First-principles data

1. LiRuIn2 (#225), biaxially strained by +3% in the (110) plane: r2SCAN calculated E_gap 0.0 eV
2. HfTi2C3 (I4/mmm): r2SCAN N(E) within ~0.2 eV of E_F 0.123 states/eV per atom
3. Na2TaNbO6 (#148): PBE (remark: doubtful) hole effective mass m_h* harmonically averaged over directions 3.493 m0
4. HgZnSeTe (#3), biaxially strained by +3% in the (001) plane: PBEsol strain energy 8.248 meV per atom, mean in-plane stress σ_∥ (positive = tensile) 1.743 GPa
5. Pb2SeTe (R-3m), +2% biaxial strain in the (0001) plane: PBEsol length of lattice vector a 4.524 Å, cell length c 21.23 Å, ρ_calc 8.219 g/cm³, average nearest-neighbor distance ⟨d_NN⟩ 3.122 Å, minimum first-shell distance around Pb 3.088 Å, distance from Pb to its farthest first-shell neighbor 3.225 Å
6. ordered BiTe0.5Se0.5 (#156): GFN1-xTB (tight binding) c44 38.88 GPa
7. ScAlN2 (P3m1): PBEsol0 calculated lowest direct band-gap energy E_dir 5.289 eV
8. LiYInP2 (#47), constrained to the LiYAgP2 lattice: PBEsol (remark: doubtful: the k-mesh, or the interpolation on it, may be too coarse) N(E) within ~0.2 eV of E_F 0.343 states/eV per atom
9. MnPS3, sheet: r2SCAN (remark: not the ground state) net magnetic moment μ 1.0 μ_B/atom
10. MoS2, nanosheet: PBEsol ionisation energy 5.9 eV
11. ordered In0.8Ga0.2As (#44): r2SCAN E_form -0.4 eV atom⁻¹
12. ordered AlP0.75As0.25 (#38): PET-OMat-S (machine-learned potential) bulk elastic modulus 79 GPa
13. willemite-II Si3N4 (#220), P = 12 GPa: SevenNet-0 (machine-learned potential) lowest optical-branch frequency at the BZ center (negative for an imaginary mode) 251.1 cm-1
14. BiScO3 (#156): PBEsol (remark: doubtful: the cell is unstable against strain in DFT) c11 164.0 GPa, c12 154.6 GPa, c13 84.33 GPa, c33 130.7 GPa, c44 57.81 GPa
15. GaAl2 (#164): PBEsol N(E) within ~0.2 eV of E_F 0.382 states/eV per atom, average electron speed at the Fermi level 14.42 10⁵ m/s
16. Ag2Bi2Se3S (Imm2): PBE (remark: doubtful: the gap is so narrow that the bands may be crossed or inverted) calculated lowest direct band-gap energy E_dir 0.128 eV
17. ordered Hf0.5Zr0.5N (#12), uniaxially strained by -1.5% along [001]: PBE length of lattice vector a 12.24 Å, lattice constant b 3.189 Å, cell length c 5.420 Å, ρ_calc 10.43 g/cm³, average nearest-neighbor distance ⟨d_NN⟩ 2.259 Å, minimum first-shell distance around N 2.250 Å
18. CdHgV2O7 (C2): r2SCAN calculated E_gap 2.4 eV
19. RhCo2 (#12): rSCAN (remark: doubtful: it includes the strain energy of another functional's geometry) E_form 0.0 eV atom⁻¹
20. HfZrTiN3 (#44): PBE length of lattice vector a 3.166 Å, lattice constant b 4.480 Å, cell length c 9.500 Å, ρ_calc 8.863 g/cm³, average nearest-neighbor distance ⟨d_NN⟩ 2.211 Å, minimum first-shell distance around Ti 2.205 Å
21. TiNb3Co8 (P-4m2), -1.5% biaxial strain in the (001) plane, other dimensions held: MACE-MPA-0 (machine-learned potential) strain energy 8.841 meV per atom, mean in-plane stress σ_∥ (positive = tensile) -7.763 GPa
22. ordered SrCl0.4Br1.6 (#85): PBEsol c33 35.53 GPa, c44 14.14 GPa, polycrystalline Poisson's ratio ν (Hill average) 0.285, v_L (polycrystal) 3.374 km s⁻¹, polycrystalline shear wave velocity 1.849 km s⁻¹, Debye temperature from elastic constants 198.0 K
23. AlNbO4 (#14): r2SCAN hole effective mass m_h* harmonically averaged over directions 1.583 m0
24. Pb3Ge3WO12 (#146), +2% biaxial strain parallel to (0001), zero out-of-plane strain: PBEsol (remark: doubtful) electron effective mass 1.95 m0
25. Ru2PS2Br (#4): LDA length of lattice vector a 5.701 Å, lattice constant b 5.669 Å, cell length c 5.751 Å, ρ_calc 6.740 g/cm³, average nearest-neighbor distance ⟨d_NN⟩ 2.251 Å, angle β between the conventional lattice vectors a and c 91.22 deg
26. LiAuClI (#25): PBE+D3 electron effective mass 0.28 m0
27. ordered Cd0.5Hg0.5Se (#115): Stillinger-Weber (force field) Debye temperature from elastic constants 205.3 K
28. WMo3S8 (Imm2): PET-OMat-S+D3(BJ) (machine-learned potential) volume per atom 18 Å^3/atom
29. GeSi2N4 (#6): PET-OMat-S (machine-learned potential) E_form -0.8 eV atom⁻¹
30. Bi2O3 (#227), biaxially strained by +1% in the (111) plane: rev-vdW-DF2 volume per atom 18 Å^3/atom; vs expt.: unstrained Bi2O3 (P-421c): volume 16.91 Å³/atom (diffraction)
31. PtZrS4, nanosheet: r²SCAN+rVV10 ionisation energy 6.3 eV
32. TiTe2, nanosheet: r2SCAN N(E) within ~0.2 eV of E_F 0.366 states/eV per atom, mean in-plane stiffness (2D Young's modulus) 47.37 N/m